Simulation summary

Bi2CuKRb2Cs2 (space group R-3m) was studied in r2SCAN+D4, where its calculated band-gap energy equals 0.67 eV.

Within PET-MAD-S 1.6 (machine-learned potential), Mo3TiN4 (space group P2/m) (+4.5% biaxial strain in the (001) plane) is found to have an energy difference ΔE with respect to the unstrained lattice of 49.81 meV/atom and a mean biaxial stress (tension positive) of 16.61 GPa.

BaPtPb3 (space group I4mm) was studied in GGA-PBEsol, where its bulk modulus K equals 57 GPa.

C6H8FNS2 (space group P4_1) was studied in rVV10, where its bulk modulus K equals 15 GPa.

Within r2SCAN meta-GGA, MgGeP2 (space group I-42d) is found to have an atomic volume of 22.0 Å^3/atom.

In5SbAlP7 (space group R3m) was studied in PET-MAD-S 1.6 (machine-learned potential), where its atomic volume equals 25.7 Å^3/atom.

MgSiO3 post-perovskite (at 1.5 GPa) was studied in HSE06 hybrid DFT, where its atomic volume equals 8.0 Å^3/atom. In experiments on MgSiO3 (Pbca) at ambient pressure, the volume is 10.39 Å³/atom (diffraction).

BaRhBiO6 (space group P312) was studied in r2SCAN meta-GGA, where its magnetic moment equals 0.22 μ_B/atom.

NiRhCo6 (space group Pmm2) was studied in LDA (VWN), where its D(E) averaged from about 0.2 eV below to about 0.2 eV above EF equals 1.061 states/eV per atom, its spin polarisation near the Fermi level equals -42.35 % and its largest atomic spin magnetic moment equals 1.718 Bohr magnetons.

Within PET-OMat-S (machine-learned potential), HfRh (space group P4/mmm) (on the lattice of TaRh) is found to have a second-order elastic constant C44 of 53.07 GPa, a polycrystalline Poisson's ratio ν (Hill average) of 0.438, a polycrystalline longitudinal elastic wave velocity vl of 4.379 km/s, a vt (polycrystal) of 1.454 km/s and an elastic-constant Debye temperature TD of 195.7 K. In the lab, unstrained HfRh (phase not stated) shows a Debye temperature of 270 K (calorimetric, annealed 3 h at 1600 °C, low-temperature specific heat).

C2Cl4N3As (space group Cmcm) was studied in HSE06+BSE, where its binding energy Eb of the lowest-energy direct exciton equals 1.528 eV, its lowest dipole-allowed exciton energy equals 3.015 eV and its BSE refractive index at 589 nm equals 1.968.

Within HSE06 hybrid DFT, TlSbF6 (space group R-3) (on the lattice of TlUF6) is found to have an effective mass of electrons of 0.92 m_e.

Ga7P2As2Sb3 (space group R3m) was studied in MACE-MPA-0 (machine-learned potential), where its E_form equals -0.24 eV/atom.

BiInNa2I6 (space group R3) (-0.5% biaxial strain in the (0001) plane) was studied in DFT-LDA, where its reciprocal of the direction-averaged inverse hole effective mass equals 0.489 m_e.

Al8C2S7O (space group Cm) (+0.75% biaxial strain in the (010) plane) was studied in r2SCAN meta-GGA, where its effective mass of electrons equals 0.34 m_e.

Within GGA-PBEsol, FeSmGe (space group P4/nmm) is found to have a D(E) averaged from about 0.2 eV below to about 0.2 eV above EF of 3.935 states/eV per atom, a spin polarisation near the Fermi level of 86.37 % and a largest atomic spin magnetic moment of 5.613 Bohr magnetons.

BiZrLu (space group P4/nmm) was studied in r2SCAN meta-GGA, where its bulk modulus K equals 81 GPa.

Within SCAN, Al4CaBaO8 (space group Pm) is found to have a photon energy at which the absorption coefficient reaches 10 μm⁻¹ of 5.713 eV, an optical reflectivity at a wavelength of 589 nm of 8.468 %, a n at 589 nm of 1.821, a k (589 nm) of 0.000, a n at 193 nm of 2.108 and a k (193 nm) of 0.289.

Cd3Hg2ZnTe6 (space group Cm) was studied in GGA-PBEsol (remark: doubtful: the gap is so narrow that the bands may be inverted), where its reciprocal of the direction-averaged inverse hole effective mass equals 0.066 m_e.

PbCd2S3 (space group I4/mmm) was studied in r2SCAN meta-GGA, where its density equals 6.489 g/cc, its nearest-neighbor distance averaged over all atoms equals 2.693 Å, its lattice parameter a equals 4.034 Å, its c lattice constant equals 16.61 Å and its mean bond length between the Pb site and its 6 nearest neighbours equals 2.863 Å.

Within HSE06 hybrid DFT, wurtzite AlN (space group P63mc) (+2.25% shear strain between [11-20] and [1-100]) is found to have a nearest-neighbor distance averaged over all atoms of 1.882 Å, a min. N–1NN distance of 1.882 Å and a longest N–neighbour distance in the first coordination sphere of 1.898 Å.

ZnMgRh2Ti2 (space group C2/m) was studied in r2SCAN meta-GGA, where its D(E) averaged from about 0.2 eV below to about 0.2 eV above EF equals 0.658 states/eV per atom.

Pt2Hf3S7Se3 (space group P3m1) was studied in PET-MAD-S 1.6+D3(BJ) (machine-learned potential), where its E_form equals -1.27 eV/atom.

Within r2SCAN meta-GGA, AlGa4N2As3 (space group R3m) (+2% biaxial strain in the (0001) plane, other dimensions held) is found to have a nearest-neighbor distance averaged over all atoms of 2.189 Å, a min. N–1NN distance of 1.954 Å and a longest N–neighbour distance in the first coordination sphere of 2.226 Å.

Co5Ni3 (space group Cmmm) (+2.25% uniaxial strain along [100]) was studied in PET-OMat-S (machine-learned potential), where its atomic volume equals 10.9 Å^3/atom.

Within r2SCAN+D4, MgHg3CdSe5 (space group Imm2) is found to have a median of the optical transition energies of 3.795 eV.

Cr6HfP4 (space group P-6m2) was studied in r2SCAN meta-GGA, where its E_form equals -0.44 eV/atom.

CoMn2Ge (space group F-43m) (at 12 GPa) was studied in SevenNet-l3i5 (machine-learned potential), where its atomic volume equals 11.1 Å^3/atom.

Within r2SCAN meta-GGA, AlCu5Ir (space group R3m) is found to have an E_form of 0.00 eV/atom.

Ga2Ni4La3 (space group C2/m) (-0.8% biaxial strain in the (100) plane) was studied in GGA-PBEsol, where its D(E) averaged from about 0.2 eV below to about 0.2 eV above EF equals 0.799 states/eV per atom, its energy difference ΔE with respect to the unstrained lattice equals 0.843 meV/atom and its mean biaxial stress (tension positive) equals -0.741 GPa.

Ba2ZrSnO6 (space group P4/mmm) was studied in rigid-ion Morse (force field), where its atomic volume equals 14.4 Å^3/atom.

NiAuP (space group P4/nmm) was studied in GGA-PBEsol, where its density equals 11.37 g/cc, its nearest-neighbor distance averaged over all atoms equals 2.349 Å, its lattice parameter a equals 3.832 Å, its c lattice constant equals 5.703 Å and its mean distance between the Au site and its first-shell neighbors equals 2.430 Å.